DFT results

With PET-MAD-S 1.6 (machine-learned potential), we obtain for a neutral Mo-on-V antisite in TaVMoC2 [R3m] (35-atom cell, from the pure elements) a formation energy of 1.24 eV.
Calculations on an intermetallic AuAg4Al(100) slab [No. 65] (7.8 Å film) with DFT-r2SCAN yield a mean distance to the nearest neighbour of 2.762 Å, a distance between the film's outermost nuclei of 6.031 Å and a shortest distance between two atoms of 2.626 Å.
With DFT-r2SCAN, we obtain for intermetallic MnGa4 [No. 166] a density of states within about 0.4 eV of the Fermi level of 0.246 states/eV per atom and a largest spin moment on one atom of 1.966 μB. Experimentally, MnGa4 (Im-3m) has an ordered moment of 0.8 μB (for Mn, at 1.5 K, by neutron powder diffraction, on a polycrystal).
Calculations on a neutral Pt vacancy (site 2 of 4) in Zr2Pt9Sn [P4/mmm] (24-atom cell, from the pure elements) with DFT-r2SCAN yield a formation energy of 2.02 eV.
Calculations on BrCl4HfITl2 [No. 8] with PET-OMat-S (machine-learned potential) (remark: doubtful: it relaxed to a cell whose proportions differ from the given one's by over 8%) yield a transverse speed of sound in a polycrystal of 0.596 km/s and an elastic Debye temperature of 60.88 K.
Calculations on an intermetallic Au2Ag3(010) slab [No. 43] (10.5 Å film) with DFT (LDA) (remark: doubtful: it includes the strain energy of another functional's geometry) yield a surface energy of 1.39 J/m2.
Calculations on an intermetallic Ag3Cu(11-20) slab [No. 166] (4.2 Å film) with DFT-r2SCAN yield a work function of 4.21 eV.
Calculations on a two-dimensional crystal of InSb5Se4Te5 with DFT-r2SCAN (remark: doubtful) yield an electron affinity of 4.40 eV.